Computed values

crystal	space group	system	method	remark	result	experiment
NiCr2O7	P-1	temperature: 300	Boltzmann equation in r2SCAN+U	without scattering by spins	mean lattice thermal conductivity in r2SCAN+U at 300 K 1.75 W/(m K); lattice thermal conductivity in its worst direction at 300 K by the Boltzmann equation in r2SCAN+U 1.39 W/(m K); ratio of the best direction's lattice thermal conductivity to the worst's at 300 K by the Boltzmann equation in r2SCAN+U 1.43	-
kesterite Cu2ZnGeS4	I-4	-	r²SCAN	-	lattice thermal conductivity along a at 300 K by the Boltzmann equation in r2SCAN 8.29 W/(m K); lattice thermal conductivity along b at 300 K by the Boltzmann equation in r2SCAN 8.29 W/(m K); lattice thermal conductivity along c at 300 K by the Boltzmann equation in r2SCAN 8.15 W/(m K); free path beyond which half of the heat is carried at 300 K by the Boltzmann equation in r2SCAN 155.0 nm; mean lattice thermal conductivity with one isotope of each element at 300 K by the Boltzmann equation in r2SCAN 8.32 W/(m K); share of the heat-carrying phonons' scattering that is by four-phonon collisions at 300 K by the Boltzmann equation in r2SCAN 13.0 %	-
CuAuInAlTe$_4$	I$\bar{4}$, No. 82	temperature: 300	Boltzmann equation in r2SCAN	-	mean lattice thermal conductivity at 300 K by the Boltzmann equation in r2SCAN 0.65 W/(m K); lattice thermal conductivity in its worst direction at 300 K by the Boltzmann equation in r2SCAN 0.51 W/(m K); ratio of the best direction's lattice thermal conductivity to the worst's at 300 K by the Boltzmann equation in r2SCAN 1.41; mean width of the phonons, as a share of their frequency, at 300 K by the Boltzmann equation in r2SCAN 5.42 %; share of the lattice thermal conductivity that is tunnelling between modes at 300 K by the Boltzmann equation in r2SCAN 14.40 %	-
CsRb$_5$BaSi$_8$O$_{20}$	Pm, No. 6	-	r²SCAN	-	shear modulus 22 GPa; Young's modulus 56 GPa	-
Ge$_4$S$_5$	I4/m, No. 87	-	r2SCAN+rVV10, from the Fermi surface	-	mean plasma frequency 4.27 eV	-
molybdic anhydride	Pbcn, No. 60	(010) surface	r²SCAN	-	surface energy 0.3 J/m²	-
Mg$_4$VO$_5$	P6$_3$/mmc, No. 194	-	r2SCAN+U	-	largest atomic moment 2.16 μB; magnetisation 0.00 T; lead of parallel spins over the best other order -384 meV per magnetic atom	-
Zn2GaTaN4	I-4	-	r²SCAN	-	density 7.41 g/cm³; energy above competing phases 9 meV/atom; cohesive energy 4.76 eV/atom	-
2H-tungsten(IV) sulfide	P6$_3$/mmc, No. 194	temperature: 300	HSE06+D3	-	lattice thermal conductivity along c at 300 K by the Boltzmann equation in HSE06 7.91 W/(m K)	thermal conductivity = 2.9 W/(m K) (along c, 295 K, frequency-domain thermoreflectance)
KTlGa$_2$Te$_3$	C2/m, No. 12	-	r2SCAN+rVV10	-	formation energy -0.6 eV per atom	-
LiGa3	P42/mnm	-	PBEsol	-	volume 17 Å³ per atom	-
YRh$_5$	P6/mmm, No. 191	-	the RPA on the rivals' mixture (on r2SCAN's orbitals)	-	energy above the rivals' mixture by the RPA 134 meV per atom	-
beryllium orthosilicate	I$\bar{4}$2d, No. 122	-	HSEsol	-	calculated band gap 8.1 eV	Be2SiO4 (R-3): band gap = 8.5 eV (single crystal, 300 K, estimate from VUV reflection and luminescence excitation spectra)
HfAl3C3	P63/mmc	-	r²SCAN	-	volume 12 Å³ per atom	-
NaAsSe$_2$	Cc, No. 9	-	at 0 K, r2SCAN+rVV10	-	largest clamped Pockels coefficient r 20.46 pm/V; largest clamped n³r 461.9 pm/V; clamped n³r over the permittivity along the field in the best direction 39.72 pm/V	-
(BF3)(PF3)	P1	(100) surface	r2SCAN+rVV10	-	surface energy 0.1 J/m²	-